compound, symmetry, case, experiment, theory, remark, result
In4Al3As2Sb5, R3m, -, -, r2SCAN meta-GGA, -, a 4.426 angstrom; c-axis lattice parameter 76.10 angstrom; density 5.012 g/cm^3; mean nearest-neighbour distance 2.668 angstrom
BaBr3, P-1, -, -, r2SCAN meta-GGA, -, density 3.858 g/cm^3; mean nearest-neighbour distance 2.946 angstrom; a 6.124 angstrom; unit-cell edge length b 6.573 angstrom; c-axis lattice parameter 9.106 angstrom; average nearest-neighbor distance at the 7-coordinate Ba site 3.327 angstrom
Zr6GaGe, P-6m2, -, -, PET-OMat-S (machine-learned potential), -, volume 20.6 Å³ per atom
Ba2ScNaO4, P4/mmm, -, -, r²SCAN0, -, calculated E_g (direct) 2.812 eV
ZrZnIn2, P4/mmm, -, -, HSE06 hybrid DFT, -, Θ_D (elastic) 324.7 K
LiZrNO, Pmmn, -, -, DFT (PBEsol), -, electron effective mass 0.67 m_0
MnRh2Al3, P4/mmm, +1.5% biaxial (001) strain at constant perpendicular cell length, -, DFT (PBEsol), -, net magnetization 0.28 μ_B/atom
Cr2Mn, Cmcm, under biaxial strain of +1.6% in the (010) plane, -, DFT (PBEsol), -, volume 11.1 Å³ per atom
Na4H4TeS3, Cm, -, -, BLYP+D3, doubtful, reciprocal of the direction-averaged inverse hole effective mass 1.110 m_0
ordered Mg0.5Hg0.5Si0.5Ge0.5As2, I-4, -, -, optB88-vdW, -, volume 25.7 Å³ per atom
Cd2SnS2Te, P3m1, in the unit cell of Pb2SnS2Te, -, r2SCAN meta-GGA, -, calculated band gap 0.24 eV
VTiSiC3, P3m1, -, -, WC, -, volume 11.6 Å³ per atom
In2GaF5, I4mm, "+2% [110] uniaxial strain, lateral dimensions fixed", -, DD-RSH-CAM, -, calculated E_g (direct) 4.834 eV
TiMoC2, R3m, -, -, r2SCAN meta-GGA, -, average DOS within approximately ±0.2 eV of the Fermi level 0.049 states/eV per atom
Ba2Cd2In, Immm, -, -, DFT (PBEsol), -, bulk modulus K 29 GPa
Pb3HgSTe3, Pm, -, -, rSCAN, -, volume 37.9 Å³ per atom
CaLiYIn, F-43m, -, -, HSE06 hybrid DFT, -, calculated band gap 0.00 eV
MgPd5, Cmmm, +2.4% biaxial (001) strain at constant perpendicular cell length, -, r²SCAN+SOC, -, average DOS within approximately ±0.2 eV of the Fermi level 1.032 states/eV per atom; elastic strain energy 16.92 meV per atom; ⟨σ_∥⟩ (tension positive) 6.905 GPa
GaAlP2, R3m, +1.5% biaxial strain in the (0001) plane, -, DFT (PBEsol), -, volume 20.8 Å³ per atom
TiTa2Cr, P4/mmm, -, -, DFT-LDA, -, average DOS within approximately ±0.2 eV of the Fermi level 1.473 states/eV per atom; ⟨v_F⟩ 3.559 10⁵ m/s
MgZrCu4, F-43m, -, -, PET-OMat-S (machine-learned potential), -, bulk modulus K 107 GPa
FeCo2AlC, P4/mmm, -, -, r2SCAN meta-GGA, without LO-TO splitting, ω_max(Γ) 704 cm-1
CuNbO3, C2/m, under biaxial strain of +1.6% in the (001) plane, unstrained CuNbO3 (C2/m): volume = 13.54 Å³/atom (diffraction), PET-OMAD-S+D3(BJ) (machine-learned potential), -, volume 13.1 Å³ per atom
BaCu2Si2N, Fmmm, -, -, r2SCAN meta-GGA, -, a 5.797 angstrom; unit-cell edge length b 5.793 angstrom; c-axis lattice parameter 11.83 angstrom; density 5.593 g/cm^3; mean nearest-neighbour distance 2.142 angstrom; average nearest-neighbor distance around Ba (CN = 4) 2.897 angstrom